DFT (PBEsol) run on ZrHg3 (Pm-3m) finished: lattice constant a = 4.370 angstrom, ρ = 13.79 g/cm^3, mean nearest-neighbour distance = 3.090 angstrom [experimental value: a = 4.365 Å (X-ray powder diffraction)]
DFT (PBEsol) run on Au₂Ag₃In₅Sn₂ (Cm, no. 8) finished: lattice constant a = 10.28 angstrom, unit-cell parameter b = 4.533 angstrom, cell length c = 11.77 angstrom, ρ = 9.751 g/cm^3, mean nearest-neighbour distance = 2.869 angstrom, angle β between the conventional lattice vectors a and c = 108.2 degrees
DFT (PBEsol) run on RbK₅Cl₆ (C2/m, no. 12) finished: lattice constant a = 7.717 angstrom, unit-cell parameter b = 13.36 angstrom, cell length c = 7.714 angstrom, ρ = 2.186 g/cm^3, mean nearest-neighbour distance = 3.110 angstrom, angle β between the conventional lattice vectors a and c = 109.5 degrees
DFT (PBE) run on ZrNiGe₂ (Pmn2₁, no. 31), biaxial ε∥ = +1.5%, (001) plane finished: lattice constant a = 4.007 angstrom, unit-cell parameter b = 6.185 angstrom, cell length c = 5.446 angstrom, ρ = 7.262 g/cm^3, mean nearest-neighbour distance = 2.516 angstrom, shortest Ni nearest-neighbour distance = 2.451 angstrom
DFT (PBEsol) run on strontium magnesium tungstate (I4/m, no. 87), +0.8% [001] uniaxial strain finished: lattice constant a = 5.543 angstrom, cell length c = 8.034 angstrom, ρ = 6.451 g/cm^3, mean nearest-neighbour distance = 2.071 angstrom, shortest O nearest-neighbour distance = 1.922 angstrom, maximum first-shell bond length around oxygen = 2.083 angstrom [experimental value: unstrained Sr2MgWO6 (tetragonal perovskite, I4/m): a = 5.588 Å (298 K)]
DFT (PBEsol) run on In2AlSb3 (P-3m1) finished: lattice constant a = 4.213 angstrom, cell length c = 10.16 angstrom, ρ = 6.611 g/cm^3, mean nearest-neighbour distance = 2.925 angstrom
rev-vdW-DF2 run on SnCdTe₂ (P6̄m2, no. 187) finished: lattice constant a = 4.490 angstrom, cell length c = 17.73 angstrom, ρ = 5.217 g/cm^3, mean nearest-neighbour distance = 2.881 angstrom, shortest Sn nearest-neighbour distance = 3.018 angstrom, maximum first-shell bond length around tin = 3.018 angstrom
r2SCAN+D3(BJ) run on ordered Sb₂S₁.₅Se₁.₅ (Pm, no. 6), +1% [010] uniaxial strain finished: lattice constant a = 11.31 angstrom, unit-cell parameter b = 3.953 angstrom, cell length c = 11.68 angstrom, ρ = 5.216 g/cm^3, mean nearest-neighbour distance = 2.573 angstrom, shortest S nearest-neighbour distance = 2.460 angstrom
DFT (PBE) run on Sc₄In₃N₇ (R3m, no. 160) finished: lattice constant a = 3.265 angstrom, cell length c = 55.40 angstrom, ρ = 6.064 g/cm^3, mean nearest-neighbour distance = 2.287 angstrom
r2SCAN meta-GGA run on NiAs-type cobalt arsenide finished: lattice constant a = 3.528 angstrom, cell length c = 4.983 angstrom, ρ = 8.275 g/cm^3, mean nearest-neighbour distance = 2.388 angstrom [experimental value: CoAs (orthorhombic, Pnma): density 8.22 g/cm³ (298 K)]
DFT (PBE) run on ordered Ga₀.₅Al₀.₅N (P3m1, no. 156), +0.75% [0001] uniaxial strain finished: lattice constant a = 3.168 angstrom, cell length c = 20.71 angstrom, ρ = 4.602 g/cm^3, mean nearest-neighbour distance = 1.928 angstrom, shortest Ga nearest-neighbour distance = 1.949 angstrom, maximum first-shell bond length around gallium = 1.994 angstrom
PBE+D3(BJ) run on ZnHgI4 (P-4m2), -1.2% biaxial strain in the (001) plane finished: lattice constant a = 4.207 angstrom, cell length c = 12.69 angstrom, ρ = 5.720 g/cm^3, mean nearest-neighbour distance = 2.732 angstrom, shortest Zn nearest-neighbour distance = 2.641 angstrom, maximum first-shell bond length around zinc = 2.641 angstrom
PBE+U run on Ca₂Tl₃VO₆ (Fddd, no. 70) finished: lattice constant a = 7.522 angstrom, unit-cell parameter b = 9.849 angstrom, cell length c = 20.18 angstrom
DFT (PBEsol) run on CaMgMnO₄ (Fmm2, no. 42) finished: lattice constant a = 5.151 angstrom, unit-cell parameter b = 5.152 angstrom, cell length c = 11.35 angstrom, ρ = 4.043 g/cm^3, mean nearest-neighbour distance = 1.924 angstrom
r2SCAN meta-GGA run on PdPb2 (I4/mcm), -3% uniaxial strain along [001] finished: lattice constant a = 7.007 angstrom, cell length c = 5.729 angstrom, ρ = 12.30 g/cm^3, mean nearest-neighbour distance = 2.949 angstrom, shortest Pb nearest-neighbour distance = 2.991 angstrom, maximum first-shell bond length around lead = 3.714 angstrom [experimental value: unstrained PdPb2 (I4/mcm): a = 6.863, c = 5.84 Å (powder XRD)]
DFT-LDA run on metallic rhodium finished: lattice constant a = 3.760 angstrom, ρ = 12.86 g/cm^3, mean nearest-neighbour distance = 2.659 angstrom [experimental value: a = 3.82 Å (fcc), density 12.44 g/cm³ (at STP)]
DFT (PBEsol) run on CdCoO₂ (R3̄m, no. 166) finished: lattice constant a = 3.063 angstrom, cell length c = 16.14 angstrom, ρ = 7.726 g/cm^3, mean nearest-neighbour distance = 2.173 angstrom, shortest O nearest-neighbour distance = 2.119 angstrom, maximum first-shell bond length around oxygen = 2.333 angstrom
DFT (PBE) run on nickeline (nickel arsenide), biaxial ε∥ = -2.4%, (0001) plane finished: lattice constant a = 3.560 angstrom, cell length c = 5.169 angstrom, ρ = 7.822 g/cm^3, mean nearest-neighbour distance = 2.428 angstrom, shortest Ni nearest-neighbour distance = 2.428 angstrom, maximum first-shell bond length around nickel = 2.585 angstrom [experimental value: unstrained NiAs (NiAs type, P63/mmc): a = 3.61, c = 5.03 Å; unstrained NiAs (niccolite, P63/mmc): density 7.775 g/cm³ (298 K)]
DFT-LDA run on ordered LiTa₀.₅Nb₀.₅O₃ (C2, no. 5), biaxial ε∥ = -2.25%, (001) plane finished: lattice constant a = 4.873 angstrom, unit-cell parameter b = 9.299 angstrom, cell length c = 4.948 angstrom, ρ = 5.854 g/cm^3, mean nearest-neighbour distance = 1.957 angstrom, shortest Nb nearest-neighbour distance = 1.932 angstrom
DFT (PBEsol) run on ordered Zn₀.₅Cd₀.₅SiO₃ (Cm, no. 8) finished: lattice constant a = 11.53 angstrom, unit-cell parameter b = 2.836 angstrom, cell length c = 5.968 angstrom, ρ = 5.692 g/cm^3, mean nearest-neighbour distance = 1.826 angstrom, angle β between the conventional lattice vectors a and c = 99.42 degrees
r2SCAN meta-GGA run on ordered In₀.₇₅Ga₀.₂₅Te (I422, no. 97), biaxial ε∥ = +3%, (110) plane finished: lattice constant a = 8.527 angstrom, cell length c = 7.402 angstrom, ρ = 5.712 g/cm^3, mean nearest-neighbour distance = 3.031 angstrom, shortest Te nearest-neighbour distance = 2.838 angstrom, maximum first-shell bond length around tellurium = 2.854 angstrom
DFT (PBE) run on Sc₃V₃Bi₂ (Amm2, no. 38), at p = 2 GPa (remark: doubtful) finished: lattice constant a = 4.855 angstrom, unit-cell parameter b = 6.150 angstrom, cell length c = 10.48 angstrom, ρ = 7.492 g/cm^3, mean nearest-neighbour distance = 2.758 angstrom
DFT (PBE) run on ordered Sn₀.₅Ge₀.₅Te (Pm, no. 6) finished: lattice constant a = 4.530 angstrom, unit-cell parameter b = 4.363 angstrom, cell length c = 6.315 angstrom, ρ = 5.947 g/cm^3, mean nearest-neighbour distance = 2.901 angstrom, angle β between the conventional lattice vectors a and c = 92.59 degrees
DFT (PBEsol) run on MgW (Cmmm, no. 65), biaxial ε∥ = -0.75%, (001) plane finished: lattice constant a = 3.319 angstrom, unit-cell parameter b = 4.201 angstrom, cell length c = 4.715 angstrom, ρ = 10.51 g/cm^3, mean nearest-neighbour distance = 2.677 angstrom, shortest Mg nearest-neighbour distance = 2.677 angstrom